{"formula": "WMo3S3Se5", "sg": "P3m1", "xc": "PBE+D3(BJ)", "hole mass (harmonic mean over directions) [m_e]": 1.058}
{"formula": "K2SrH2Br2", "sg": "P4/mmm", "xc": "PBE+D3", "hole mass (harmonic mean over directions) [m_e]": 1.162}
{"formula": "ordered Cd₀.₅Hg₀.₅S₀.₅Se₀.₅", "sg": "R3m", "xc": "LDA", "formation energy [eV/atom]": -0.4}
{"formula": "ordered BeZn₀.₅Cd₀.₅O₂", "sg": "Pm", "case": "-1.5% uniaxial strain along [100]", "xc": "GGA-PBEsol", "lattice constant a [Å]": 4.639, "lattice constant b [Å]": 2.937, "lattice constant c [Å]": 5.692, "density [g/cm³]": 5.564, "mean distance to the nearest neighbour [Å]": 1.745, "shortest distance from Be to its first shell of neighbours [Å]": 1.574}
{"formula": "AlN (aluminium nitride)", "sg": "Fm3̄m", "case": "-2% biaxial strain in the (001) plane", "xc": "PBEsol+D3(BJ)", "volume [Å³/atom]": 8, "experiment": "unstrained AlN (P63mc): volume = 10.43 Å³/atom (diffraction)"}
{"formula": "MnO₆SnSr₂", "sg": "P4/mmm", "xc": "PET-OMat-S (machine-learned potential)", "remark": "not the ground state", "shear modulus (Hill average) [GPa]": 88.44, "Young's modulus (Hill average) [GPa]": 217.4, "elastic constant C11 [GPa]": 254.5, "elastic constant C12 [GPa]": 71.44, "elastic constant C13 [GPa]": 69.67, "elastic constant C33 [GPa]": 274.7}
{"formula": "Pd3Ag3Sn2", "sg": "Pm", "xc": "GGA-PBEsol", "mean distance from the Pd site to its first shell of neighbours [Å]": 2.786}
{"formula": "Cu₂ZnSnS₄ (copper zinc tin sulfide)", "sg": "I4̄", "case": "+0.8% biaxial strain in the (001) plane", "xc": "GGA-PBEsol", "volume [Å³/atom]": 20, "experiment": "unstrained Cu2ZnSnS4 (I-4): volume = 20.02 Å³/atom (293 K, diffraction)"}